Simulation summary

With PET-OMAD-S (machine-learned potential), we obtain for Sr₂Ca₂Ru₄SiGe₃ (space group I4mm, tetragonal) a volume of 21.1 Å³/atom.
Calculations on W2SiGe (space group P2/m) with PET-OMAD-S (machine-learned potential) yield an arithmetic mean of the Voigt and Reuss shear moduli of 68.34 GPa, a Young's modulus (Voigt–Reuss–Hill average) of 183.8 GPa, a Poisson's ratio (Voigt–Reuss–Hill average) of 0.345, a polycrystalline longitudinal elastic wave velocity v_l of 4.702 km/s, an isotropic aggregate V_S of 2.287 km/s and a Debye temperature (elastic) of 311.0 K.
Calculations on VPd₂ (space group Immm, orthorhombic) (-2.4% uniaxial strain along [001], other dimensions held) with PET-MAD-S 1.6 (machine-learned potential) yield a lowest zone-center optical phonon frequency (negative if imaginary) of 143.0 cm-1.
With HSE06 hybrid DFT, we obtain for CsZn₄Bi₃ (space group P4/mmm, tetragonal) a DOS within ~0.2 eV of E_F of 0.107 states/eV per atom, an arithmetic mean of the Voigt and Reuss shear moduli of 10.11 GPa, a Young's modulus (Voigt–Reuss–Hill average) of 26.50 GPa, an elastic stiffness coefficient c11 of 46.51 GPa, an elastic stiffness coefficient c12 of 20.08 GPa and an elastic stiffness coefficient c13 of 13.49 GPa.
With DFT (PBEsol), we obtain for Mn₂CoGa (space group F4̄3m, cubic) (+3.6% biaxial strain in the (001) plane, other dimensions held) (remark: doubtful) a magnetic moment per atom of 0.50 μB/atom. In the lab, Mn2CoGa (F-43m) shows a net moment of 0.512 μB/atom (at 2 K, by magnetometry, on a single crystal).
Calculations on SrSi₂ (space group P3̄m1, trigonal) with vdW-DF-C09 yield a volume of 23.1 Å³/atom. In experiments on SrSi2 (P4332), the volume is 23.26 Å³/atom (diffraction).
Calculations on InScAl₃N₅ (space group R3m, rhombohedral) with r2SCAN meta-GGA yield a calculated E_g of 1.97 eV.
With SevenNet-l3i5 (machine-learned potential), we obtain for CoNiAgIr (space group Pmm2, orthorhombic) (-0.5% uniaxial strain along [010]) a lowest zone-center optical phonon frequency (negative if imaginary) of 60.87 cm-1.
Calculations on LiBaN (space group P4₂/mmc, tetragonal) with r2SCAN meta-GGA yield a DOS within ~0.2 eV of E_F of 0.050 states/eV per atom.
Calculations on EuRhSi (space group P4/nmm, tetragonal) with SevenNet-0 (machine-learned potential) yield an elastic stiffness coefficient c44 of 25.98 GPa, a Poisson's ratio (Voigt–Reuss–Hill average) of 0.325, a polycrystalline longitudinal elastic wave velocity v_l of 3.812 km/s, an isotropic aggregate V_S of 1.941 km/s and a Debye temperature (elastic) of 234.7 K.
With PET-OMAD-S (machine-learned potential), we obtain for Sc₂InAl₂N₅ (space group I4mm, tetragonal) a volume of 10.5 Å³/atom.
Calculations on HfMo3Zr2C2N4 (space group Amm2) with DFT (PBEsol) yield a formation energy from the elements of -0.81 eV atom⁻¹.
Calculations on AgBiSeF₂ (space group Cmcm, orthorhombic) with r2SCAN meta-GGA yield a volume of 21.7 Å³/atom.
Calculations on Zn4S3Se (space group Cm) with DFT (PBEsol) yield a lowest zone-center optical phonon frequency (negative if imaginary) of 61.07 cm-1, an average high-frequency dielectric constant of 6.317 and a long-wavelength refractive index n_∞ averaged over polarisation directions of 2.513.
With PET-OMat-S (machine-learned potential), we obtain for perovskite BiInO₃ (space group Pna2₁, orthorhombic) (+1.5% biaxial strain in the (010) plane, other dimensions held) a lowest zone-center optical phonon frequency (negative if imaginary) of 58.57 cm-1.
Calculations on Mo₃CuAl₂ (space group Amm2, orthorhombic) with DFT (PBEsol) yield a lowest zone-center optical phonon frequency (negative if imaginary) of 96.65 cm-1.
Calculations on delafossite PdCoO₂ (space group R3̄m, rhombohedral) (-0.8% biaxial strain in the (10-10) plane) with r2SCAN+SOC yield a volume of 10.1 Å³/atom.
With HSE06+D3(BJ), we obtain for TlIn₃H₄Te₄ (space group P1, triclinic) (remark: doubtful: the result may have an error that comes from the set-up or the analysis) a lowest zone-center optical phonon frequency (negative if imaginary) of -68.17 cm-1.
With PET-MAD-S 1.6 (machine-learned potential), we obtain for KSrHgBi (space group F4̄3m, cubic) a formation energy from the elements of -0.70 eV atom⁻¹.
With DFT (PBEsol), we obtain for CdSiPAs (space group I2₁2₁2₁, orthorhombic) a lowest zone-center optical phonon frequency (negative if imaginary) of 52.52 cm-1.
Calculations on InPO₄ (space group Cmcm, orthorhombic) (on the lattice of BiPO4) with HSE06 hybrid DFT yield a calculated E_g (direct) of 3.028 eV.
With r2SCAN meta-GGA, we obtain for BaY (space group P-6m2) a DOS within ~0.2 eV of E_F of 1.788 states/eV per atom, a Fermi-surface average of v_F of 2.047 10⁵ m/s, an orientationally averaged unscreened plasma frequency of 2.767 eV, an ω_p (basal plane) of 2.927 eV, an unscreened plasma frequency along c of 2.416 eV and a direction-averaged ρλ of 16.78 10⁻¹⁶ Ω m².
Calculations on RuCuGa₂ (space group Fm3̄m, cubic) with r2SCAN meta-GGA yield a DOS within ~0.2 eV of E_F of 0.443 states/eV per atom and a Fermi-surface average of v_F of 6.686 10⁵ m/s.
With PBEsol+D3(BJ), we obtain for Cu₂TeI₃Br₃ (space group P1, triclinic) (remark: doubtful: this method may have relaxed the cell to another structure than the given one) a hole effective mass (harmonic mean over directions) of 0.604 m_e.
With PET-MAD-S 1.6 (machine-learned potential), we obtain for BeCdSeTe (space group Pmm2, orthorhombic) (+1.5% biaxial strain in the (100) plane, other dimensions held) an energy relative to the unstrained structure of 4.509 meV/atom and a mean in-plane stress σ_∥ (positive = tensile) of 1.844 GPa.
Calculations on La₂CdO₂ (space group I4/mmm, tetragonal) with DFT-LDA yield a DOS within ~0.2 eV of E_F of 0.652 states/eV per atom.
With DFT-LDA, we obtain for Rb₂SBr₄ (space group I4/mmm, tetragonal) a formation energy from the elements of -1.34 eV atom⁻¹.
With HSE06 hybrid DFT, we obtain for GaAl3Sb3As (space group Pmm2) (+1.5% biaxial strain in the (100) plane) a volume of 28.2 Å³/atom.
With r2SCAN meta-GGA, we obtain for LaYAgZn (space group P4mm, tetragonal) a calculated E_g of 0.00 eV.
Calculations on MgCdSi₂Sb₂P₂ (space group C2, monoclinic) with PET-OMat-S (machine-learned potential) yield a volume of 25.8 Å³/atom.
With HSE12, we obtain for CaAl₂TiO₆ (space group R3, rhombohedral) a calculated E_g of 5.48 eV.
Calculations on TiTaAuC (space group R3m, rhombohedral) with DFT-LDA (remark: doubtful: it includes the strain energy of another functional's geometry) yield a formation energy from the elements of -0.61 eV atom⁻¹.